As measured, Mg2Si (Fm-3m) has a band gap of 0.77 eV (extrapolated to 0 K). N12-SX gives Mg₂Si (No. 225) a calculated largest energy gap near the Fermi level of 0.377 eV and a calculated HOMO-LUMO energy gap ΔEHL of 0.377 eV.
DFT (PBEsol) gives a (110) slab of Co₈Al (No. 139) (10.5 Å slab) a γ_surf of 3.13 J m-2.